Within hybrid DFT (HSE06), Cs2Li3Br5 (C2/m) is found to have a calculated band gap E_g of 5.70 eV.

Within hybrid DFT (HSE06), cubic rubidium chromium fluoride (Rb2CrF6) (Fm-3m) is found to have a calculated band gap E_g of 3.35 eV.

Within hybrid DFT (HSE06), orthorhombic strontium copper plutonium sulfide (SrCuPuS3) (Cmcm) is found to have a calculated band gap E_g of 1.26 eV.

Within hybrid DFT (HSE06), monoclinic cesium rubidium thallium fluoride (Cs2Rb3TlF6) (C2/m) is found to have a calculated band gap E_g of 5.58 eV.

CoTiWO6 (P-31c) was studied in hybrid DFT (HSE06), where its calculated band gap E_g equals 3.60 eV.

orthorhombic rubidium cobalt neptunium sulfide (RbCoNp2S4) (Cmcm) was studied in hybrid DFT (HSE06), where its calculated band gap E_g equals 0.08 eV.

Within hybrid DFT (HSE06), tetragonal ordered Ba0.5Sr0.5Ni2V2O8 (I-4c2) is found to have a calculated band gap E_g of 4.33 eV.

Within hybrid DFT (HSE06), tetragonal iron chromium nitride (FeCrN2) (I-42d) is found to have a calculated band gap E_g of 0.00 eV.

Within hybrid DFT (HSE06), monoclinic lithium rhodium neptunium selenide (Li3RhNp2Se6) (C2/m) is found to have a calculated band gap E_g of 0.99 eV.

Within hybrid DFT (HSE06), monoclinic cesium silver zinc chloride (CsAgZn2Cl6) (C2/c) is found to have a calculated band gap E_g of 4.27 eV.

Li2SrI4 (C2/m) was studied in hybrid DFT (HSE06), where its calculated band gap E_g equals 5.04 eV.

trigonal Np2O2Se (P-3m1) was studied in hybrid DFT (HSE06), where its calculated band gap E_g equals 1.97 eV.

Within hybrid DFT (HSE06), monoclinic cesium vanadium sulfide (Cs4V2S7) (C2/m) is found to have a calculated band gap E_g of 2.05 eV.

Within r2SCAN+U, LiV2F6 (P42/mnm) is found to have a calculated band gap E_g of 0.00 eV.

Within hybrid DFT (HSE06), monoclinic calcium manganese oxide (CaMn4O8) (C2/m) is found to have a calculated band gap E_g of 2.59 eV.

When Cu3PSe4 (Pmn21) is measured, the band gap is 1.4 eV (powder, 295 K, diffuse reflectance). Cu3PSe4 (P-43m) was studied in hybrid DFT (HSE06), where its calculated band gap E_g equals 0.00 eV.

orthorhombic calcium zinc hafnium nitride (CaZnHf2N4) (Cmcm) was studied in hybrid DFT (HSE06), where its calculated band gap E_g equals 1.59 eV.

tetragonal intermetallic Ta2NiIr (P4/mmm) was studied in DFT (r2SCAN), where its calculated band gap E_g equals 0.00 eV.

Within hybrid DFT (HSE06), monoclinic Ba6Se5S (C2/m) is found to have a calculated band gap E_g of 2.84 eV.

Within hybrid DFT (HSE06), monoclinic AgGeSeS2 (C2/m) is found to have a calculated band gap E_g of 0.00 eV.

Within hybrid DFT (HSE06), triclinic C32H18F4 (P-1) is found to have a calculated band gap E_g of 2.58 eV.

Within r2SCAN+rVV10, triclinic C8H12Cd2O11 (P-1) is found to have a calculated band gap E_g of 4.89 eV.

monoclinic CaGd2B10O19 (C2) was studied in DFT (r2SCAN), where its calculated band gap E_g equals 4.29 eV.

Er6MnTe2 (P-62m) was studied in r2SCAN+rVV10 (remark: 4f levels left out), where its calculated band gap E_g equals 0.00 eV.